DFT results

When Cu3OF5 (P21) is calculated with r2SCAN, the total magnetic moment per atom is 0.22 μ_B/atom.
When BaCoGa (P4/nmm) is calculated with r²SCAN+rVV10, the total magnetic moment per atom is 0.14 μ_B/atom.
When Na2CoSe2 (Ibam) is calculated with r2SCAN, the total magnetic moment per atom is 0.00 μ_B/atom.
When MgCo2RuC (P4/mmm) is calculated with r2SCAN, the total magnetic moment per atom is 0.00 μ_B/atom.
When Mn2O3 (R-3) is calculated with r²SCAN+U, the total magnetic moment per atom is 0.00 μ_B/atom.
When Ni3Pd (Pmm2) is calculated with r2SCAN, the total magnetic moment per atom is 0.67 μ_B/atom. Experiment gives Ni0.75Pd0.25 (alloy, Fm-3m) a saturation moment per atom of 0.59 μB.
When HfTaCo2Ir2Zn2 (P-4m2) is calculated with r2SCAN, the total magnetic moment per atom is 0.00 μ_B/atom.
When K3Ce3InSe8 (R-3m) is calculated with r²SCAN+rVV10, the total magnetic moment per atom is 0.13 μ_B/atom.
When BaCa3Zn2 (C2/m) is calculated with r2SCAN, the total magnetic moment per atom is 0.04 μ_B/atom.
When CoV3O8 (Iba2) is calculated with r²SCAN+U, the total magnetic moment per atom is 0.00 μ_B/atom.
When Fe4Ti2O9 (Cc) is calculated with r²SCAN+U, the total magnetic moment per atom is 0.00 μ_B/atom.
We ran r2SCAN on hexagonal europium hydroxide and found that its total magnetic moment per atom is 0.86 μ_B/atom.
We ran r²SCAN+U on Mo2P4O15 (P21/c) and found that its total magnetic moment per atom is 0.00 μ_B/atom.
We ran r2SCAN on TiMn2Pd8 (C2/m) and found that its total magnetic moment per atom is 0.00 μ_B/atom.
When Ag2CuO2 (Immm) is calculated with r2SCAN, the total magnetic moment per atom is 0.00 μ_B/atom.
When ScFeC (C2/m) is calculated with r2SCAN, the total magnetic moment per atom is 0.00 μ_B/atom.
We ran r2SCAN on ZrZnAl (Imma) and found that its total magnetic moment per atom is 0.00 μ_B/atom.
When CrSiSe2F (P4/mmm) is calculated with r2SCAN, the total magnetic moment per atom is 0.00 μ_B/atom.
When MoNi9Sn2 (P4/mmm) is calculated with r2SCAN, the total magnetic moment per atom is 0.07 μ_B/atom.
When Zr6CoGa2H10 (P-62c) is calculated with r2SCAN, the total magnetic moment per atom is 0.00 μ_B/atom.
When MnZn4 (C2/m) is calculated with r2SCAN, the total magnetic moment per atom is 0.00 μ_B/atom.
When Ti4V2Al3N3 (C2/c) is calculated with r2SCAN, the total magnetic moment per atom is 0.00 μ_B/atom.
We ran r2SCAN on Ta5VW4 (P4/mmm) and found that its total magnetic moment per atom is 0.00 μ_B/atom.
We ran r2SCAN on Ti6In2O (C2/m) and found that its total magnetic moment per atom is 0.00 μ_B/atom.
When SrVHO2 (P4/mmm) is calculated with r2SCAN, the total magnetic moment per atom is 0.00 μ_B/atom.
When C2H6MnO6 (P21/c) is calculated with r²SCAN+U+rVV10, the total magnetic moment per atom is 0.00 μ_B/atom.
When TiFe2Co3 (Cmmm) is calculated with r2SCAN, the total magnetic moment per atom is 1.76 μ_B/atom.
When La2U2O7 (Fd-3m) is calculated with r²SCAN+U, the total magnetic moment per atom is 0.36 μ_B/atom.
When Rb4Ag3NpBr12 (Im-3m) is calculated with r²SCAN+U, the total magnetic moment per atom is 0.00 μ_B/atom.
We ran r²SCAN+rVV10 on Ba2CeNpS6 (P21/c) and found that its total magnetic moment per atom is 0.30 μ_B/atom.
We ran r²SCAN+rVV10 on Cs5Tc2N6 (C2/c) and found that its total magnetic moment per atom is 0.00 μ_B/atom.
We ran r2SCAN on La5Bi (Cmmm) and found that its total magnetic moment per atom is 0.01 μ_B/atom.